Computed values

When the thallium iridium chloride TlIrCl6 (R-3m, No. 166) is calculated with HSE, the theoretical least direct gap is 1.59 eV.

Experimentally, GeSe (orthorhombic layered, Pnma) has a smallest direct gap of 1.21 eV (300 K, photoreflectance). We ran HSE on rock-salt GeSe and found that its theoretical least direct gap is 0.09 eV.

As measured, PbBr2 (Pnma) has an optical gap of 3.93 eV (8 K, two-photon excitation spectroscopy). We ran r²SCAN on the lead bromide PbBr2 (P4_2/mnm, No. 136) and found that its theoretical least direct gap is 3.11 eV.

We ran HSE on Nb2O2Br3Cl (P1, No. 1) and found that its theoretical least direct gap is 1.98 eV.

When the lithium calcium zirconium selenide Li2CaZrSe4 (C2, No. 5) is calculated with r²SCAN, the theoretical least direct gap is 1.83 eV.

When CuZnScF6 (R3) is calculated with r²SCAN, the theoretical least direct gap is 1.83 eV.

We ran HSE on NH4B9N9(BF3)(B2F7) (P1, No. 1) and found that its theoretical least direct gap is 5.41 eV.

When LuAsO4 (I4_1/amd, No. 141) is calculated with r²SCAN, the theoretical least direct gap is 4.61 eV.

We ran HSE on LiYAg2P2 (P-3m1) and found that its theoretical least direct gap is 1.37 eV.

We ran HSE on the lithium hafnium oxide Li2HfO3 (C2/c, No. 15) and found that its theoretical least direct gap is 6.10 eV.

Experiment gives BaCN2 (orthorhombic, Pn21a or Pnma) a density of 3.11 g/cm³ (single crystal, X-ray density, X-ray diffraction). We ran HSE on BaCN2 (I4/mcm) and found that its theoretical least direct gap is 4.02 eV, its density is 4.50 g/cm³ and its energy above competing phases is 31 meV/atom.

We ran HSE on Na4CaSb2 (R-3m) and found that its theoretical least direct gap is 1.40 eV.

We ran HSE on the thallium barium niobium oxide TlBa2NbO6 (I4/m, No. 87) and found that its theoretical least direct gap is 3.76 eV.

When CaHf(BO3)2 (R-3, No. 148) is calculated with HSE, the theoretical least direct gap is 6.98 eV.

We ran r2SCAN+rVV10 on the strontium magnesium nitride Sr5Mg13N12 (P-62m, No. 189) (no spin) and found that its theoretical least direct gap is 1.85 eV.

We ran HSE on the strontium indium arsenide SrIn2As2 (P6_3/mmc, No. 194) and found that its theoretical least direct gap is 0.18 eV and its density is 5.44 g/cm³.

We ran HSE on the lutetium magnesium selenide Lu2MgSe4 (Fd-3m, No. 227) and found that its theoretical least direct gap is 2.26 eV.

We ran HSE on the cesium niobium fluoride CsNbF6 (R-3, No. 148) and found that its theoretical least direct gap is 7.71 eV.

We ran HSE06+D3 on Li3(NH2)2Br (C2, No. 5) and found that its theoretical least direct gap is 5.52 eV and its density is 2.30 g/cm³.

Experimentally, Ag2BaGeSe4 (I222) has a band gap of 1.57 eV (orthorhombic). When Ag2BaGeSe4 (I222, No. 23) is calculated with HSE, the theoretical least direct gap is 1.02 eV.

When the lead zinc telluride PbZnTe2 (P3m1, No. 156) is calculated with HSE, the theoretical least direct gap is 1.26 eV.

We ran HSE on cubic double perovskite Rb2KBiF6 and found that its theoretical least direct gap is 6.17 eV, its density is 4.03 g/cm³ and its energy above competing phases is 42 meV/atom.

We ran r2SCAN+rVV10 on Pb2ZrTiO6 (R3) and found that its theoretical least direct gap is 3.05 eV.

When Hg2Ti2O(PO4)2 (I4/m) is calculated with HSE, the theoretical least direct gap is 2.14 eV.